Simulation summary

Calculations on Li2Mo2O5(SeO3)2 in Pmn21 with PBE yield a lattice constant a of 8.417 Å, a lattice constant b of 17.017 Å and a lattice constant c of 19.649 Å.

Calculations on α-tricadmium diarsenide in I41/acd, #142 with r2SCAN yield a lattice constant a of 12.727 Å and a lattice constant c of 25.637 Å. As measured, Cd3As2 (I41/acd) has a = 12.67, c = 25.48 Å (α, body-centered tetragonal, single crystal, X-ray Weissenberg photographs).

With optB86b-vdW, we obtain for monazite-type europium orthophosphate a lattice constant a of 6.393 Å, a lattice constant b of 6.932 Å, a lattice constant c of 8.085 Å and a cell angle β of 126.36 degrees. Experimentally, it has b = 6.862 Å (diffraction, on the paper's own axes).

With r²SCAN+D4, we obtain for cubic CdO (cadmium monoxide) in Fm-3m, #225 a lattice constant a of 4.692 Å. In experiments on it, a = 4.695 Å (298 K).

With HSEsol, we obtain for monoclinic AsSeI in P21/c, #14 a lattice constant a of 9.079 Å, a lattice constant b of 4.062 Å, a lattice constant c of 13.338 Å and a cell angle β of 132.67 degrees.

With rev-vdW-DF2, we obtain for hexagonal close-packed zinc metal a lattice constant a of 2.597 Å and a lattice constant c of 5.186 Å. In experiments on it, a = 2.664, c = 4.945 Å (hcp, 298 K).

With vdW-DF3-opt2, we obtain for orthorhombic In2Te3 (indium sesquitelluride) in Imm2, #44 a lattice constant a of 4.391 Å, a lattice constant b of 13.163 Å and a lattice constant c of 6.206 Å.

With BEEF-vdW, we obtain for gurimite (barium orthovanadate) a lattice constant a of 5.890 Å and a lattice constant c of 21.535 Å. As measured, it has a = 5.762, c = 21.29 Å (Sr3(PO4)2 type, single crystal, X-ray diffraction).

Calculations on Ruddlesden–Popper Sr3Ti2O7 in I4/mmm, #139 with BLYP yield a lattice constant a of 3.970 Å and a lattice constant c of 20.666 Å. When it is measured, a = 3.9 Å (Ruddlesden-Popper n=2).

Calculations on hexagonal Ti2AlN in P63/mmc, #194 with optB86b-vdW yield a lattice constant a of 2.978 Å and a lattice constant c of 13.579 Å. In the lab, Ti2AlN (P63/mmc) shows a = 2.999, c = 13.65 Å.

With B3LYP, we obtain for thenardite-type cadmium orthosilicate a lattice constant a of 6.116 Å, a lattice constant b of 10.025 Å and a lattice constant c of 11.866 Å. In the lab, it shows a = 6.011 Å (single crystal, single-crystal X-ray diffraction, on the paper's own axes).

With PBE+D3, we obtain for cyanospinel potassium cadmium cyanide a lattice constant a of 12.880 Å. When it is measured, a = 12.87 Å (H1_1 (spinel type), diffraction).